DFT results

Compound & Space group & Functional & Bulk elastic modulus [GPa] & experimental value \\
\hline
Y2Pt4ZnAl3 & P-4m2, no. 115 & DFT-r2SCAN & 140 & - \\
Ce2RhIn8 & P4/mmm, no. 123 & DFT-r2SCAN & 66 & bulk modulus 71.4 GPa (tetragonal Ho2CoGa8 type, powder, 295 K, high-pressure x-ray diffraction) \\
ScAgAu2 & Pmmn, no. 59 & DFT-r2SCAN & 120 & - \\
PdAuIn4 & P4/mmm, no. 123 & DFT-r2SCAN & 81 & - \\
Y2MgZn2 & P4/mbm, no. 127 & DFT-r2SCAN & 61 & - \\
MgMnRu4Ga2 & P4/mmm, no. 123 & DFT-r2SCAN & 195 & - \\
BaS3 & Aea2, no. 41 & r2SCAN+rVV10 & 32 & - \\
V4Ru5Cu & P4/mmm, no. 123 & DFT-r2SCAN & 253 & - \\
Hf2ZrIr2CuAl3 & Amm2 & DFT-r2SCAN & 167 & - \\
Sc3FeAl3Sn2 & P-62m & DFT-r2SCAN & 85 & - \\
CsRu(NH3)6(ClO4)2Cl2 & R-3, no. 148 & r2SCAN+rVV10 & 22 & - \\
Y3Mg3RhCuAu & P-6, no. 174 & DFT-r2SCAN & 73 & - \\
CoSi64 & P-43m, no. 215 & DFT-r2SCAN & 97 & - \\
Sc3Pd2Au2 & C2/m, no. 12 & DFT-r2SCAN & 114 & - \\
BaFe2As2 & I4/mmm & DFT-r2SCAN & 60 & bulk modulus 65.7 GPa (tetragonal ThCr2Si2-type, 300 K, high-pressure synchrotron powder XRD) \\
Cu2O & I41/amd, no. 141 & DFT-r2SCAN & 96 & Cu2O (cuprite, Pn-3m): bulk modulus 110 GPa (300 K, adiabatic) \\